Simulation summary

DFT (PBE) predicts that RbSbSr (P4/nmm, #129) has a computed minimum vertical gap between the valence and conduction bands of 1.17 eV.
In the lab, O3PbTi (P4mm) shows a volume of 12.62 Å³/atom (298 K, diffraction). HSE06 hybrid DFT gives tetragonal perovskite O<sub>3</sub>PbTi a V/N of 13.6 Å³ per atom.
HSE06 hybrid DFT predicts that I<sub>2</sub>NbSe<sub>2</sub> (C2/m, #12) has a computed minimum vertical gap between the valence and conduction bands of 1.91 eV.
r2SCAN+U+rVV10 gives AuF<sub>8</sub>K<sub>2</sub>Mn (C2/m, #12) a formation enthalpy of -2.44 eV atom⁻¹.
r2SCAN meta-GGA gives Cr<sub>2</sub>O<sub>5</sub>V (C2/c, #15) a computed E<sub>gap</sub> of 0.86 eV.
r2SCAN+rVV10 gives Bi<sub>3</sub>Cl<sub>2</sub>FTe<sub>3</sub> (P31m, #157) a computed E<sub>gap</sub> of 1.54 eV.
r2SCAN meta-GGA gives KLi2F3 (Cmc21) a formation enthalpy of -3.07 eV atom⁻¹.
r2SCAN+U gives Cs<sub>2</sub>CuF<sub>6</sub>Mo (Fm-3m, #225) (remark: the magnetic order is undecided) a largest site-resolved magnetic moment of 1.78 Bohr magnetons, a μ_0M_s of 0.00 T and an energy by which FM order is favored over the best competing order of 0.0 meV per magnetic atom.
r2SCAN meta-GGA predicts that La2CoMnO6 (P21/m) has a V/N of 11.6 Å³ per atom.
r2SCAN meta-GGA predicts that NaO<sub>5</sub>TaTi (P2<sub>1</sub>/m, #11) has a bulk elastic modulus of 65 GPa.
In experiments on Br3La (P63/m), the density is 5.07 g/cm³. r2SCAN+rVV10 predicts that hexagonal Br<sub>3</sub>La (P6<sub>3</sub>/m, #176) has a crystallographic density D<sub>x</sub> of 5.07 g/cm3 and a formation energy ΔE<sub>cp</sub> relative to the most competing phases of -266 meV/atom.
As measured, AlLiO6Si2 (keatite type, P41212) has a Young's modulus of 118 GPa (ceramic). As measured, AlLiO6Si2 (spodumene, C2/c) has a shear modulus of 72 GPa (single crystal, 298 K, isotropic average). r2SCAN meta-GGA predicts that AlLiO<sub>6</sub>Si<sub>2</sub> (C2/c, #15) (spin-paired calculation) has a shear elastic modulus of 85 GPa and an E-modulus of 215 GPa.
rev-vdW-DF2 gives BrCl<sub>2</sub>In<sub>3</sub> (Cmcm, #63) a magnetic moment per atom of 0.00 μ_B/atom.
r2SCAN+rVV10 predicts that AgMnF6 (P-1) has a crystallographic density D<sub>x</sub> of 4.71 g/cm3, a formation energy ΔE<sub>cp</sub> relative to the most competing phases of -60 meV/atom and a cohesive energy of 3.68 eV atom⁻¹.
r2SCAN+U predicts that K2Fe3O6 (C2/m) has a magnetic moment per atom of 0.00 μ_B/atom.
HSE06 hybrid DFT predicts that AgPb<sub>2</sub>SbTe<sub>4</sub> (P4/mmm, #123) has a computed E<sub>gap</sub> of 0.00 eV.
r2SCAN0 predicts that BeF<sub>4</sub>Na<sub>2</sub> (I4/mmm, #139) has a magnetic moment per atom of 0.00 μ_B/atom.
r2SCAN meta-GGA gives CoMnSi2N4 (I-4) a magnetic moment per atom of 0.25 μ_B/atom.
r2SCAN meta-GGA gives Cs2AgYCl6 (Fm-3m) a formation enthalpy of -2.17 eV atom⁻¹.
DFT (PBEsol) predicts that EuGaO<sub>3</sub> (Pnma, #62) has a Hubbard-I f-to-conduction-band excitation energy of 8.8 eV.
PBE0 gives C<sub>2</sub>LuO<sub>6</sub>Tl (C2/c, #15) a computed E<sub>gap</sub> of 6.40 eV.
r2SCAN meta-GGA gives Cs2OsO4 (P-62m) a largest site-resolved magnetic moment of 0.62 Bohr magnetons, a μ_0M_s of 0.00 T and an energy by which FM order is favored over the best competing order of -189 meV per magnetic atom.
DFT (PBEsol) predicts that UNi4P2 (P42/mnm) has a Hubbard-I f-to-conduction-band excitation energy of 2.8 eV.
r2SCAN meta-GGA predicts that EuF<sub>6</sub>LaRb (P-6, #174) (remark: the magnetic order is undecided) has a magnetic moment per atom of 0.78 μ_B/atom.
In the lab, AsFe2 (P4/nmm) shows a volume of 13.10 Å³/atom (diffraction). r2SCAN+rVV10 gives AsFe<sub>2</sub> (P4/nmm, #129) a V/N of 13.8 Å³ per atom.
r2SCAN meta-GGA predicts that Al<sub>4</sub>Mn<sub>3</sub>Rh (P4/mmm, #123) has a V/N of 13.7 Å³ per atom.
As measured, F3In (R-3c) has a density of 4.39 g/cm³ (hexagonal, 298 K) and a cohesive energy of 4.31 eV per atom (heats of formation). r2SCAN+rVV10 predicts that F<sub>3</sub>In (R-3c, #167) has a crystallographic density D<sub>x</sub> of 5.11 g/cm3, a formation energy ΔE<sub>cp</sub> relative to the most competing phases of 9 meV/atom and a cohesive energy of 4.16 eV atom⁻¹.
DFT (PBE) predicts that YbIr3B2 (P6/mmm) has a magnetic moment per atom of 0.03 μ_B/atom.
r2SCAN meta-GGA predicts that AuLaSb (P6<sub>3</sub>/mmc, #194) has a shear elastic modulus of 36 GPa and an E-modulus of 93 GPa.
r2SCAN+U gives Cs3CoO3(O2) (C2/m) a computed minimum vertical gap between the valence and conduction bands of 0.40 eV.
r2SCAN meta-GGA gives InNb<sub>2</sub>Ni<sub>2</sub> (P4<sub>2</sub>/mnm, #136) (spin-paired calculation) a bulk elastic modulus of 186 GPa.
DFT (PBE) gives Cl<sub>4</sub>SrZn (I4<sub>1</sub>/a, #88) a formation enthalpy of -1.85 eV atom⁻¹.